Calculated properties

Within PBE+D3(BJ), Bi4Sb2Te9 [C2/m] (biaxially strained by +3% in the (001) plane) is found to have a cell length a of 23.28 Å, a unit cell dimension b of 4.476 Å, a c-axis lattice parameter of 11.02 Å, a density of 7.293 g/cc, a ⟨dNN⟩ of 3.091 Å and a minimum distance from Bi to its nearest neighbors of 3.086 Å.
RhCo7 intermetallic [Fmmm] was studied in GGA-PBEsol, where its cell length a equals 4.998 Å, its unit cell dimension b equals 7.054 Å, its c-axis lattice parameter equals 9.994 Å, its density equals 9.717 g/cc and its ⟨dNN⟩ equals 2.441 Å.
the gallium aluminum oxide Ga3AlO6 [Cm] (+1.5% [001] uniaxial strain) was studied in GGA-PBEsol, where its cell length a equals 12.10 Å, its unit cell dimension b equals 3.025 Å, its c-axis lattice parameter equals 5.854 Å, its density equals 5.308 g/cc, its ⟨dNN⟩ equals 1.841 Å and its minimum distance from Ga to its nearest neighbors equals 1.829 Å.
SnGeSeTe [R3m] (+1% [0001] uniaxial strain) was studied in GGA-PBE, where its cell length a equals 4.239 Å, its c-axis lattice parameter equals 22.02 Å, its density equals 5.786 g/cc, its ⟨dNN⟩ equals 2.863 Å, its minimum distance from Sn to its nearest neighbors equals 2.860 Å and its d_max from Sn to its first coordination shell equals 2.860 Å.
Within GGA-PBE, Ga2CO [P3m1] (at a pressure of 5 GPa) is found to have a cell length a of 3.304 Å, a c-axis lattice parameter of 5.232 Å, a density of 5.621 g/cc, a ⟨dNN⟩ of 1.970 Å, a minimum distance from Ga to its nearest neighbors of 1.938 Å and a d_max from Ga to its first coordination shell of 2.114 Å.
the barium yttrium tantalum fluoride Ba2YTaF12 [C222] (+1% [010] uniaxial strain) was studied in GGA-PBEsol, where its cell length a equals 7.701 Å, its unit cell dimension b equals 11.50 Å, its c-axis lattice parameter equals 5.534 Å, its density equals 5.235 g/cc, its ⟨dNN⟩ equals 2.137 Å and its minimum distance from Ba to its nearest neighbors equals 2.613 Å.
Within PBE+U, K2Co2B2O7 [P-31c] is found to have a cell length a of 5.143 Å and a c-axis lattice parameter of 17.07 Å.
W3MoS4Se4 [P3m1] (-2.4% uniaxial strain along [1-100]) was studied in PBE+D3(BJ), where its cell length a equals 3.160 Å, its c-axis lattice parameter equals 25.00 Å, its density equals 8.263 g/cc, its ⟨dNN⟩ equals 2.442 Å, its minimum distance from W to its nearest neighbors equals 2.394 Å and its d_max from W to its first coordination shell equals 2.532 Å.
MoMn [Cmmm] was studied in GGA-PBEsol, where its cell length a equals 3.070 Å, its unit cell dimension b equals 4.232 Å, its c-axis lattice parameter equals 4.068 Å, its density equals 9.481 g/cc, its ⟨dNN⟩ equals 2.548 Å and its shortest Mo nearest-neighbor distance equals 2.548 Å.
HZO [Pmmn] (biaxially strained by -1% in the (001) plane) was studied in GGA-PBEsol, where its cell length a equals 3.533 Å, its unit cell dimension b equals 3.534 Å, its c-axis lattice parameter equals 10.36 Å, its density equals 8.573 g/cc, its ⟨dNN⟩ equals 2.057 Å and its minimum distance from Zr to its nearest neighbors equals 2.062 Å.
When unstrained WO3 (P21/c) is measured, the density is 7.27 g/cm³ (X-ray density). When unstrained WO3 (P6/mmm) is measured, a = 7.298, c = 3.899 Å (diffraction). Within GGA-PBEsol, hexagonal tungsten trioxide [P6/mmm] (+2% [1-100] uniaxial strain) is found to have a cell length a of 7.511 Å, a c-axis lattice parameter of 3.805 Å, a density of 6.289 g/cc, a ⟨dNN⟩ of 1.910 Å, a minimum distance from O to its nearest neighbors of 1.901 Å and a d_max from O to its first coordination shell of 1.929 Å.
ScCd3Ag4 intermetallic [Im-3m] was studied in GGA-PBE, where its cell length a equals 6.800 Å, its density equals 8.594 g/cc and its ⟨dNN⟩ equals 2.945 Å.
GaAl5P3Sb3 [Cm] (+1% uniaxial strain along [010]) was studied in LDA, where its cell length a equals 21.11 Å, its unit cell dimension b equals 4.124 Å, its c-axis lattice parameter equals 7.079 Å, its density equals 3.779 g/cc, its ⟨dNN⟩ equals 2.434 Å and its minimum distance from P to its nearest neighbors equals 2.355 Å.
Within GGA-PBEsol, Cd3SeTe2 [C2] is found to have a cell length a of 7.543 Å, a unit cell dimension b of 4.496 Å, a c-axis lattice parameter of 10.07 Å, a density of 6.529 g/cc, a ⟨dNN⟩ of 2.749 Å and a conventional unit cell angle β of 90.01 deg.
the zirconium molybdenum nitride ZrMoN2 [P-6m2] was studied in r²SCAN, where its cell length a equals 2.980 Å, its c-axis lattice parameter equals 5.696 Å, its density equals 8.158 g/cc and its ⟨dNN⟩ equals 2.189 Å.
FeRu intermetallic [P4/nmm] was studied in GGA-PBEsol, where its cell length a equals 2.697 Å, its c-axis lattice parameter equals 13.32 Å, its density equals 10.76 g/cc, its ⟨dNN⟩ equals 2.494 Å, its minimum distance from Fe to its nearest neighbors equals 2.400 Å and its d_max from Fe to its first coordination shell equals 3.114 Å.
LaMnZn2 intermetallic [P4/mmm] (in the ferromagnetic phase) was studied in GGA-PBEsol, where its cell length a equals 3.196 Å, its c-axis lattice parameter equals 7.170 Å, its density equals 7.358 g/cc and its ⟨dNN⟩ equals 2.762 Å.
Experiment gives NiSi (Pnma) at ambient pressure a density of 5.99 g/cm³. nickel monosilicide [F-43m] (at a pressure of 12 GPa) was studied in GGA-PBEsol, where its cell length a equals 4.933 Å, its density equals 4.801 g/cc, its ⟨dNN⟩ equals 2.136 Å and its avg. NN distance at the Ni site (4 neighbors) equals 2.136 Å.
Within GGA-PBE, GaVCSn [P3m1] is found to have a cell length a of 3.298 Å, a c-axis lattice parameter of 7.349 Å, a density of 6.031 g/cc and a ⟨dNN⟩ of 2.100 Å.
As measured, unstrained LaMn2Si2 (I4/mmm) has a = 4.108, c = 10.685 Å (diffraction). Within GGA-PBE, the lanthanum manganese silicide LaMn2Si2 [I4/mmm] (+3% [110] uniaxial strain) is found to have a cell length a of 4.070 Å, a c-axis lattice parameter of 10.47 Å, a density of 5.840 g/cc, a ⟨dNN⟩ of 2.546 Å, a minimum distance from Mn to its nearest neighbors of 2.398 Å and a d_max from Mn to its first coordination shell of 2.398 Å.
As measured, BaTiO3 (P4mm) at ambient pressure has a density of 6.02 g/cm³ (300 K). As measured, BaTiO3 (R3m) at ambient pressure has a = 5.656, c = 6.953 Å (diffraction). rhombohedral barium titanate (at a pressure of 5 GPa) was studied in GGA-PBE, where its cell length a equals 5.670 Å, its c-axis lattice parameter equals 6.970 Å, its density equals 5.987 g/cc, its ⟨dNN⟩ equals 2.067 Å, its minimum distance from Ba to its nearest neighbors equals 2.779 Å and its d_max from Ba to its first coordination shell equals 2.907 Å.
Within GGA-PBEsol, the calcium silver germanide Ca2AgGe [Amm2] is found to have a cell length a of 4.569 Å, a unit cell dimension b of 3.875 Å, a c-axis lattice parameter of 11.20 Å, a density of 4.364 g/cc and a ⟨dNN⟩ of 2.922 Å.
Mg2GeSiO6 [R3] was studied in GGA-PBEsol, where its cell length a equals 4.860 Å, its c-axis lattice parameter equals 13.65 Å, its density equals 4.378 g/cc and its ⟨dNN⟩ equals 1.853 Å.
Within GGA-PBE, TaNbAsP [Imm2] (biaxially strained by +2% in the (001) plane) is found to have a cell length a of 3.459 Å, a unit cell dimension b of 3.484 Å, a c-axis lattice parameter of 11.40 Å, a density of 9.181 g/cc, a ⟨dNN⟩ of 2.583 Å and a minimum distance from As to its nearest neighbors of 2.634 Å.
Within GGA-PBEsol, Mn3FeNi4 intermetallic [P4/mmm] (biaxially strained by -1% in the (001) plane) is found to have a cell length a of 2.671 Å, a c-axis lattice parameter of 12.96 Å, a density of 8.185 g/cc, a ⟨dNN⟩ of 2.485 Å, a minimum distance from Ni to its nearest neighbors of 2.472 Å and a d_max from Ni to its first coordination shell of 2.671 Å.
Within GGA-PBEsol, Ca2BiTaO6 [P21/c] (at 16 GPa) is found to have a cell length a of 8.258 Å, a unit cell dimension b of 5.230 Å, a c-axis lattice parameter of 5.708 Å, a density of 7.627 g/cc, a ⟨dNN⟩ of 2.053 Å and a minimum distance from Bi to its nearest neighbors of 2.186 Å.
Sn2CSi [P3m1] (+2.4% [0001] uniaxial strain) was studied in GGA-PBE, where its cell length a equals 3.890 Å, its c-axis lattice parameter equals 6.758 Å, its density equals 5.204 g/cc, its ⟨dNN⟩ equals 2.342 Å, its minimum distance from Si to its nearest neighbors equals 2.529 Å and its d_max from Si to its first coordination shell equals 2.680 Å.
In experiments on LiMnInF6 (P321), a = 8.847, c = 4.78 Å. Within PBE+U, the lithium manganese indium fluoride LiMnInF6 [P321] is found to have a cell length a of 9.172 Å and a c-axis lattice parameter of 4.846 Å.
Within GGA-PBE, ScAl3B2N6 [P3m1] (at a pressure of 4 GPa) is found to have a cell length a of 2.997 Å, a c-axis lattice parameter of 14.75 Å, a density of 3.351 g/cc, a ⟨dNN⟩ of 1.742 Å, a minimum distance from Al to its nearest neighbors of 1.845 Å and a d_max from Al to its first coordination shell of 1.902 Å.
the titanium rhenium sulfide TiReS4 [P-6m2] (at a pressure of 6 GPa) was studied in r2SCAN+rVV10, where its cell length a equals 3.227 Å, its c-axis lattice parameter equals 11.24 Å, its density equals 5.932 g/cc, its ⟨dNN⟩ equals 2.386 Å and its avg. NN distance at the Ti site (6 neighbors) equals 2.395 Å.
Y3Mn6Al2 intermetallic [I-42m] was studied in GGA-PBE, where its cell length a equals 9.221 Å and its c-axis lattice parameter equals 9.276 Å.
Within GGA-PBEsol, B2AsSb [R3m] (-1% [0001] uniaxial strain) is found to have a cell length a of 3.542 Å, a c-axis lattice parameter of 17.19 Å, a density of 5.825 g/cc, a ⟨dNN⟩ of 2.106 Å, a minimum distance from Sb to its nearest neighbors of 2.193 Å and a d_max from Sb to its first coordination shell of 2.248 Å.